{"compound": "ordered ZnS0.6Se0.4", "space_group": "#8", "system": "neutral antisite Se on the S sublattice (site 2 of 3), 30-atom cell, from the pure elements", "method": "DFT (PBEsol)", "formation energy E_f [eV]": 0.30}
{"compound": "MgZn2O3 (magnesium zinc oxide)", "space_group": "#71", "system": "(001) surface, 18.0 Å film", "method": "HSE06@PBE", "calculated Eg^dir [eV]": 2.632, "observed": "MgZn2O3 (alloy, P63mc): band gap 3.99 eV (film, optical transmission)"}
{"compound": "VNbC2", "space_group": "C2/m", "method": "DFT (PBE)", "calculated bandgap energy [eV]": 0.00}
{"compound": "InAlO3 (indium aluminum oxide)", "space_group": "#74", "method": "DFT (PBE)", "a [angstrom]": 5.317, "cell parameter along the b axis [angstrom]": 7.609, "unit-cell parameter c [angstrom]": 5.108, "density [g/cm3]": 6.101, "mean nearest-neighbour (NN) spacing [angstrom]": 1.961, "average distance d_avg from In to the 5 nearest atoms [angstrom]": 2.196}
{"compound": "KLiAu2S2", "space_group": "Amm2", "system": "(010) surface, 11.7 Å film", "method": "DFT (PBE)", "remark": "doubtful: the cells may differ in a second way, such as a distortion that only some of them made, so their differences needn't come from the stated change", "ionization energy [eV]": 4.46}
{"compound": "Ta2TiC3 (tantalum titanium carbide)", "space_group": "#164", "system": "B incorporated on the C sublattice (next to 3 Ta and 3 Ti), 1 in 12", "method": "MACE-MPA-0 (machine-learned potential)", "substitution energy E_sub [eV]": 0.49}
{"compound": "ordered Ga0.2Al0.8Sb", "space_group": "#160", "system": "(11-20) surface, 8.7 Å film", "method": "BLYP+D3", "ionization energy [eV]": 4.41}
{"compound": "Al3BN4", "system": "freestanding sheet", "method": "HSE06@PBE", "ionization energy [eV]": 6.22}
{"compound": "CsRbSnF6 (cesium rubidium tin fluoride)", "space_group": "#156", "system": "(11-20) surface, 9.3 Å film", "method": "HSE06 hybrid DFT", "ionization energy [eV]": 9.83}
{"compound": "Ti4In2CN", "space_group": "#164", "system": "neutral In monovacancy, 32-atom cell", "method": "DFT-LDA", "DOS near EF (about ±0.4 eV) [states/eV per atom]": 0.530}
{"compound": "HfB2 (hafnium boride)", "system": "(11-20) thin film, about 8 Å thick", "method": "r2SCAN meta-GGA", "DOS near EF (about ±0.2 eV) [states/eV per atom]": 0.397}
{"compound": "rhombohedral graphite (C)", "space_group": "R-3m", "system": "sheet, 2 layers", "method": "DFT-LDA", "remark": "doubtful", "WF [eV]": 4.52, "observed": "C (graphene, P63/mmc): work function 4.5 eV (monolayer, UPS)"}
{"compound": "Ga", "space_group": "#64", "system": "(010) surface, 7.7 Å film", "method": "r2SCAN+D3(BJ)", "remark": "doubtful", "DOS near EF (about ±0.2 eV) [states/eV per atom]": 0.415}
{"compound": "Zr3C2 (zirconium carbide)", "space_group": "#167", "system": "(0001) surface, 5.4 Å film", "method": "DFT-LDA", "remark": "doubtful: it includes the strain energy of another functional's geometry", "surface energy [J/m2]": 2.47}
{"compound": "CuAl5S8 thiospinel", "system": "neutral antisite S on the Al sublattice (6-fold site), 28-atom cell, from the pure elements", "method": "PBE+D3", "remark": "doubtful: it includes the strain energy of another functional's geometry", "formation energy E_f [eV]": 4.76}
{"compound": "Mo2SSeTe2", "space_group": "#156", "system": "neutral interstitial Cu atom, 24-atom cell, from the pure elements", "method": "DFT-LDA", "remark": "doubtful: it includes the strain energy of another functional's geometry", "formation energy E_f [eV]": 1.17}
{"compound": "LuNi4P2", "space_group": "P42/mnm", "system": "(001) surface, 7.1 Å film", "method": "r2SCAN meta-GGA", "remark": "doubtful: it includes the strain energy of another functional's geometry", "surface energy [J/m2]": 2.02}
{"compound": "Zr2SiGeO8", "space_group": "#47", "method": "r2SCAN meta-GGA", "V/N [Å^3/atom]": 10.9}
{"compound": "nevskite (BiSe)", "system": "N incorporated on the Se sublattice (site 1 of 3), 1 in 18", "method": "B3LYP", "calculated energy of the lowest unoccupied state relative to the highest occupied state [eV]": 0.000}
{"compound": "Al5P4As", "space_group": "I-4", "system": "(100) surface, 4.4 Å film", "method": "PET-OMAD-S+D3(BJ) (machine-learned potential)", "surface energy [J/m2]": 1.47}
{"compound": "CoNiIrSi6", "space_group": "Imm2", "method": "r2SCAN meta-GGA", "V/N [Å^3/atom]": 13.5}
{"compound": "ordered Cd0.5Zn0.5S", "space_group": "#156", "system": "neutral S monovacancy (next to 3 Cd and 1 Zn), 36-atom cell, from the pure elements", "method": "r2SCAN meta-GGA", "remark": "doubtful: it includes the strain energy of another functional's geometry", "formation energy E_f [eV]": 2.49}
{"compound": "Mn9Cu3CN2", "space_group": "P-3m1", "method": "DFT (PBE)", "magnetic moment per atom [μB per atom]": 1.16}
{"compound": "ordered Sc0.5Ga0.5N", "space_group": "#156", "system": "(11-20) surface, 6.8 Å film", "method": "DFT-LDA", "calculated Eg^dir [eV]": 1.963}
{"compound": "YB6", "space_group": "Pm-3m", "system": "(111) surface, 4.7 Å film", "method": "PET-OMat-S (machine-learned potential)", "surface energy [J/m2]": 1.49}
{"compound": "NiS (nickel sulfide)", "space_group": "#166", "system": "Bi incorporated on the Ni sublattice, 1 in 14", "method": "DFT (PBE)", "substitution energy E_sub [eV]": 0.84}
{"compound": "ordered Sn0.1Si0.4Ge0.5", "space_group": "#160", "method": "DFT (PBEsol)", "a [angstrom]": 3.990, "unit-cell parameter c [angstrom]": 49.10}
{"compound": "rock-salt ZnO", "space_group": "Fm-3m", "method": "DFT (PBE)", "calculated Eg^dir [eV]": 2.322, "observed": "ZnO (P63mc): band gap 3.37 eV (powder, 10 K, photoluminescence)"}
{"compound": "Al6As5P", "space_group": "P31m", "system": "(10-10) surface, 6.0 Å film", "method": "DFT (PBE)", "conduction band minimum below the vacuum level [eV]": 4.45}
{"compound": "InAlPAs", "space_group": "#6", "system": "neutral P monovacancy (site 1 of 3), 24-atom cell", "method": "DFT (PBEsol)", "remark": "doubtful: the moment doesn't fit the electron count, so bands are partly filled on this k-mesh", "calculated energy of the lowest unoccupied state relative to the highest occupied state [eV]": 0.000}
{"compound": "CaGaGeH", "space_group": "P3m1", "system": "(11-20) surface, 6.2 Å film", "method": "r2SCAN meta-GGA", "surface energy [J/m2]": 0.89}
{"compound": "WMoSSe3", "space_group": "#31", "system": "freestanding sheet, 2 layers", "method": "r2SCAN+D3(BJ)", "calculated Eg^dir [eV]": 1.321}